GLLB-SC predicts that N (C2/m) has a calculated minimum direct band gap of 11.66 eV. In the lab, N2 (Pa-3) shows an optical gap of 8.5 eV (film, 6 K, VUV absorption).
PET-OMAD-S (machine-learned potential) predicts that Sc2InGa2N5 (I4mm) (remark: without LO-TO splitting) has a highest Γ-point phonon frequency of 698 cm-1.
rSCAN predicts that Mg2Be4Se3Te3 (P3m1) has an orientationally averaged effective hole mass (harmonic average) of 0.470 m_e.
r2SCAN predicts that Al3P2As (C2/m) (ordered, space group C2/m) has a formation energy per atom of -0.3 eV/atom.
PET-MAD-S 1.6 (machine-learned potential) gives ScSnCl5 (Immm) a formation energy per atom of -1.8 eV/atom.
PBEsol predicts that Li8Sn (I4/mmm) has a mean atomic volume of 19 Å3/atom.
PBEsol gives ZnAg3 (Pm-3m) a mean atomic volume of 16 Å3/atom.
PBEsol gives Ag2UO4 (I4/mmm) a formation energy per atom of -1.7 eV/atom.
r2SCAN+rVV10 gives V5Cu (P4/mmm) a mean atomic volume of 13 Å3/atom.
r2SCAN-L predicts that V5OsSi2 (P-4m2) has a calculated bandgap of 0.0 eV.
HSE06 gives BaFeCoP2 (F222) a calculated bandgap of 0.0 eV.
PBEsol predicts that ordered Cd0.25Zn0.75S0.5Se0.5 (Cmm2) (at the lattice parameters of PbZn3S2Se2) has a bulk elastic modulus of 45 GPa.
MACE-MPA-0 (machine-learned potential) gives ZrPt3Ge4 (Pm) a bulk elastic modulus of 126 GPa.
r2SCAN predicts that ordered Ba2.5Sr0.5Ti2O7 (Amm2) has a longest Sr–X distance (X = first-shell neighbor) of 2.830 angstrom.
optB88-vdW gives C4H3BrN2 (P2_1/c) (under 2 GPa pressure) a calculated minimum direct band gap of 3.100 eV.
PBEsol predicts that Hf3TiBi2As2 (P-3m1) (P-3m1 order with 0% unlike pairs) has a calculated bandgap of 0.0 eV.
PBEsol gives WRu5Si4 (P4/mmm) (remark: doubtful) a N(E) within ~0.2 eV of E_F of 0.256 states/eV per atom.
r2SCAN gives PtHgF6 (R-3) (ε_[0001] = -0.8%, uniaxial) a calculated bandgap of 2.3 eV.
r2SCAN predicts that ordered MnS0.25Se0.5Te0.25 (Pmm2) (under 2 GPa pressure) has a cell parameter a of 4.177 angstrom, a unit-cell parameter b of 8.417 angstrom, a lattice constant c of 5.818 angstrom, a density of 4.363 g/cc, an average nearest-neighbor distance of 2.502 angstrom and a mean Mn-site bond distance (CN = 4) of 2.557 angstrom.
BLYP gives Cu6SnO8 (Fm-3m) (at 1.5 GPa) a N(E) within ~0.4 eV of E_F of 0.443 states/eV per atom.
HSE06 gives Cd3Pb3Se2Te4 (Cm) a density of 6.517 g/cc, an average nearest-neighbor distance of 2.793 angstrom, a cell parameter a of 20.66 angstrom, a unit-cell parameter b of 4.502 angstrom, a lattice constant c of 9.575 angstrom and a lattice angle β of the conventional cell of 111.4 °.
PET-OMAD-S (machine-learned potential) gives PdCo3GeSi3 (R3) a mean atomic volume of 12 Å3/atom.
HSE06 predicts that monoclinic GeAs (C2/m) has a calculated bandgap of 0.9 eV. Experiment gives GeAs (C2/m) a band gap of 0.8 eV (monoclinic layered, single crystal, 77 K, scanning tunnelling spectroscopy).
HSE06+D3 predicts that C6H8B2O4 (P-1) (-1.2% biaxial strain parallel to (010)) (remark: doubtful) has an orientationally averaged effective hole mass (harmonic average) of 1.600 m_e.
PET-OMat-S (machine-learned potential) gives VTa2Se4 (C2/m) a shear modulus (VRH average) of 51.02 GPa, an aggregate Young's modulus Y (VRH) of 126.3 GPa, a Poisson's ratio ν_H in the Hill approximation of 0.238, a polycrystalline P-wave velocity of 4.101 km/s, a transverse sound velocity v_t of the polycrystalline aggregate of 2.405 km/s and an elastic-constant Debye temperature T_D of 294.4 K.
OFR2 predicts that ZnGeSe (P3m1) has a mean atomic volume of 19 Å3/atom.
PBEsol gives VSnO2 (R-3m) a mean atomic volume of 13 Å3/atom.
HSE06 predicts that cubic double perovskite Sr2AlTaO6 has a photon energy at which the absorption coefficient reaches 10 μm⁻¹ of 6.021 eV, a reflectance (589 nm) of 10.65 %, a real refractive index (589 nm) of 1.969, an extinction coefficient κ (λ = 589 nm) of 0.000, a real refractive index (193 nm) of 2.971 and an extinction coefficient κ (λ = 193 nm) of 0.466.
HSE06 predicts that Al3BAs3Sb (Amm2) has a longest Sb–X distance (X = first-shell neighbor) of 2.651 angstrom.
PBEsol predicts that Pb3CdSe4 (I4/mmm) has a mean atomic volume of 27 Å3/atom.
SG4 predicts that Sn4PbSe5 (I4/m) (uniaxial strain ∥ [100]: +2.4%, transverse dimensions constant) has a strain energy of 5.602 meV per atom and a uniaxial normal stress (compression negative) of 2.738 GPa.
optB86b-vdW gives ZrTaNb6 (Amm2) a N(E) within ~0.2 eV of E_F of 1.578 states/eV per atom.